Calculated properties

Crystal, Symmetry, System, Functional, Remark, Volume per atom [Å³ per atom], measured
orthorhombic TbCo₂Ni₃, "Cmmm, orthorhombic", under biaxial strain of -2% in the (100) plane, PET-OMat-S (machine-learned potential), -, 13.3, -
NiAs-type CrTe, "P6₃/mmc, hexagonal", -, PBE, not the ground state, 22.3, volume = 21.31 Å³/atom (diffraction)
Hf2ZrNbN4, P2/m, -, PBE, -, 11.6, -
delafossite PdCoO₂, -, -4.5% uniaxial strain parallel to [11̄00], CHGNet 0.3.0 (machine-learned potential), -, 10.6, -
high-temperature clinoenstatite (MgSiO₃), "C2/c, monoclinic", -0.5% uniaxial strain parallel to [100], rigid-ion Morse (force field), -, 11.0, unstrained MgSiO3 (Pbca): volume = 10.41 Å³/atom (diffraction)
monoclinic Pt₂GeSi, "Pm, monoclinic", under an applied pressure of 4 GPa, PBEsol, -, 15.2, -
tetragonal Ge₂SiN₄, "I4̄2d, tetragonal", under biaxial strain of -2.25% in the (100) plane, PBEsol, -, 10.5, -
monoclinic SnGeO₄, "P2₁/c, monoclinic", under biaxial strain of -1.5% in the (100) plane, rigid-ion Morse (force field), -, 10.4, -
rhombohedral ZnHgSeTe, "R3m, rhombohedral", -, PBE, -, 30.1, -
trigonal TiHfS₄, "P3m1, trigonal", -, PET-OMAD-S+D3(BJ) (machine-learned potential), -, 18.9, -
rhombohedral YSc₂InN₄, "R3̄m, rhombohedral", under biaxial strain of -1% in the (101̄0) plane, PET-OMAD-S+D3(BJ) (machine-learned potential), -, 11.8, -
Ge3Sn, P3m1, -, GFN1-xTB (tight binding), -, 26.2, -
Nb3CN2, P-3m1, -, PBEsol, -, 10.7, -
hexagonal WVSb₂, "P6̄m2, hexagonal", -, PBE, -, 19.5, -
GeBi4Te7, P-3m1, -, rev-vdW-DF2, -, 33.4, -
calcite-type NaNO₃, -, -, LDA, -, 11.1, "volume = 12.48 Å³/atom (293 K, diffraction)"
SnSi3O8, C2/m, +2% biaxial strain in the (010) plane, PBEsol, -, 9.1, -
L12 Fe₃Al, -, ISPIN = 1, PBEsol, -, 10.9, -
Zr6CN5, P2/m, +3.6% uniaxial strain along [100], PBEsol, -, 12.2, -
rhombohedral Si, "R3̄m, rhombohedral", under an applied pressure of 10 GPa, LAK, -, 14.7, Si (Fd-3m) at ambient pressure: volume = 20.02 Å³/atom (diffraction)
3C-SiC, F-43m, +1% biaxial strain in the (001) plane, EDIP (force field), -, 10.5, unstrained SiC (F-43m): volume = 10.35 Å³/atom (diffraction)
rhombohedral GeBiSbSe₄, "R3m, rhombohedral", -, LDA, -, 25.0, -
BaSb2, P21/m, -, r2SCAN, -, 36.2, -
Sn2TiSiO8, Cmm2, -, PBE, -, 11.0, -